Simulation summary

FeCo3 [Pmm2], (001)-plane biaxial strain: -0.5% by rev-vdW-DF2 => volume per atom 10.7 A^3/atom
σ-Ta2Al, uniaxial strain ε = +0.5% along [110] by MACE-MPA-0 (machine-learned potential) => volume per atom 17.2 A^3/atom
B3AlN3As [P3m1] by PET-MAD-S 1.6 (machine-learned potential) => volume per atom 8.6 A^3/atom
Mg4CuSe5 [I4/mmm] by DFT (PBE) => volume per atom 20.6 A^3/atom
Li3Cu [Pm-3m] by SevenNet-0 (machine-learned potential) => volume per atom 15.2 A^3/atom
Pb2CaFeO4 [Pmmm] by SevenNet-0 (machine-learned potential) => volume per atom 16.1 A^3/atom
VNbCB [R3m], uniaxial strain ε = +1% along [0001] by PW91 => volume per atom 10.8 A^3/atom
wurtzite GaN, (10-10)-plane biaxial strain: +1.6% by GFN1-xTB (tight binding) => volume per atom 13.2 A^3/atom; vs experimental value: unstrained GaN (P63mc): volume = 11.52 Å³/atom (diffraction)
Fe3Co2Ni [Cmmm], (001)-plane biaxial strain: +3% by EAM (force field) (remark: doubtful: it relaxed to a cell whose proportions differ from the given one's by over 8%) => volume per atom 11.5 A^3/atom
GeSb2Te4 [I-4m2], under 0.5 GPa pressure by DFT (PBE) => volume per atom 31.8 A^3/atom
Sn3GeSi2N8 [Pm], +0.75% biaxial strain in the (100) plane by PET-OMAD-S+D3(BJ) (machine-learned potential) => volume per atom 13.2 A^3/atom
Cd2PCl [R3m] by vdW-DF-cx => volume per atom 27.8 A^3/atom
L10 NiZn [P4/mmm], -1% uniaxial strain along [110] by optB88-vdW => volume per atom 12.1 A^3/atom; vs experimental value: unstrained NiZn (P4/mmm): volume = 12.19 Å³/atom (diffraction)
L12 LuGa3 by DFT (PBE) => volume per atom 18.8 A^3/atom; vs experimental value: volume = 18.11 Å³/atom (diffraction)
O3-NaVO2, (001)-plane biaxial strain: -1.5% by DFT (PBEsol) (remark: not the ground state) => volume per atom 10.0 A^3/atom
Zr2CuSe4 [Fd-3m] by GFN1-xTB (tight binding) => volume per atom 23.3 A^3/atom